CaV2O(PO4)2 (Pnma): theory against experiment

### Volume
| source | value | notes |
|---|---|---|
| r2SCAN+U | 12.01 Å³/atom | calculated |
| experiment | 11.91 Å³/atom | diffraction |